B<sub>3</sub>Re<sub>2</sub> (space group R-3m) by DFT (r2SCAN) -> volume 9.6 Å^3/atom
CuLi<sub>2</sub>NiP<sub>2</sub> (space group P-4m2) by DFT (r2SCAN) -> volume 13.3 Å^3/atom
Ag<sub>2</sub>Th (space group I4/mmm) by DFT (PBEsol) -> volume 21.9 Å^3/atom; vs lab value: Ag2Th (P6/mmm): volume = 22.65 Å³/atom (diffraction)
TlAs (space group Cmcm) by DFT (r2SCAN) -> volume 28.1 Å^3/atom
Mg<sub>7</sub>N<sub>3</sub>O<sub>5</sub>Ta (space group P4mm) by r²SCAN+rVV10 -> volume 9.7 Å^3/atom
RbSbO3 (space group I41md) by DFT (r2SCAN) -> volume 15.0 Å^3/atom
thallium pyrovanadate (space group P-3m1) by r²SCAN+rVV10 -> volume 17.7 Å^3/atom; vs lab value: volume = 18.17 Å³/atom (293 K, diffraction)
BNT (space group Amm2) by DFT (r2SCAN) -> volume 11.9 Å^3/atom
H<sub>2</sub>ScSi<sub>2</sub>Y (space group Amm2) by DFT (r2SCAN) -> volume 13.8 Å^3/atom
Na2Ti2O5 (space group C2/m) by DFT (r2SCAN) -> volume 13.5 Å^3/atom
ordered Sr<sub>1.75</sub>Ca<sub>0.25</sub>SiS<sub>4</sub> (space group P1) by DFT (r2SCAN) -> volume 24.5 Å^3/atom
RaZr4S8 (space group P2/m) by DFT (r2SCAN) -> volume 28.0 Å^3/atom
K2GeBr2Cl2 (space group Pbam) by r²SCAN+rVV10 -> volume 30.6 Å^3/atom
BaCFO<sub>3</sub>Rb (space group Imm2) by DFT (r2SCAN) -> volume 18.7 Å^3/atom
HgLiZn (space group Pnma) by DFT (r2SCAN) -> volume 17.2 Å^3/atom
tantalum monophosphide (space group P-6m2) by DFT (r2SCAN) -> volume 15.8 Å^3/atom
Na<sub>2</sub>O<sub>4</sub>Pd<sub>3</sub> (space group Immm) by DFT (r2SCAN) -> volume 12.2 Å^3/atom
Cl<sub>6</sub>Li<sub>3</sub>Tl (space group C2/m) by r²SCAN+rVV10 -> volume 20.9 Å^3/atom
Ga<sub>2</sub>Se<sub>2</sub>Te (space group Cc) by DFT (r2SCAN) -> volume 27.8 Å^3/atom; vs lab value: Ga2Se2Te (I41md): volume = 28.26 Å³/atom (diffraction)
YCCl (space group C2/m) by r²SCAN+rVV10 -> volume 20.0 Å^3/atom
LiSr3Pd2H9 (space group P4/mmm) by DFT (r2SCAN) -> volume 11.2 Å^3/atom
AgLuTe<sub>2</sub> (space group P3m1) by DFT (r2SCAN) -> volume 30.9 Å^3/atom
ordered Hg<sub>0.3</sub>Zn<sub>0.7</sub>Cl<sub>2</sub> (space group C2) by r²SCAN+rVV10 -> volume 25.3 Å^3/atom
Bi<sub>2</sub>Cs<sub>2</sub>PbTe<sub>5</sub> (space group R3m) by r²SCAN+rVV10 -> volume 39.2 Å^3/atom